First-principles data

Formula; Space group; Case; Theory; Remark; Highest zone-center phonon frequency [cm⁻¹]; measured
YSc3Sb4; R-3m; -; PET-OMAD-S (machine-learned potential); without LO-TO splitting; 231; -
ThRu2Ge2; I4/mmm; -; PET-OMat-S (machine-learned potential); without LO-TO splitting; 279; -
B2 TmMg; Pm-3m; -; PET-OMat-S (machine-learned potential); without LO-TO splitting; 214; -
MoAg; R-3m; -; MACE-MPA-0 (machine-learned potential); without LO-TO splitting; 157; -
NbTaSi2; P4/mmm; -; LDA; without LO-TO splitting; 392; -
Sc2GaN3; I4/mmm; same cell size and shape as Sc2InN3; LDA; without LO-TO splitting; 578; -
Al3PAs2; P3m1; same cell size and shape as Ga3PAs2; GFN1-xTB (tight binding); without LO-TO splitting; 356; -
tantalum phosphide; P-6m2; -; MACE-MPA-0 (machine-learned potential); without LO-TO splitting; 219; TaP (non-centrosymmetric body-centred tetragonal (NbAs type), I41md): highest zone-centre phonon = 410.9 cm⁻¹ (single crystal, 300 K, polarized micro-Raman)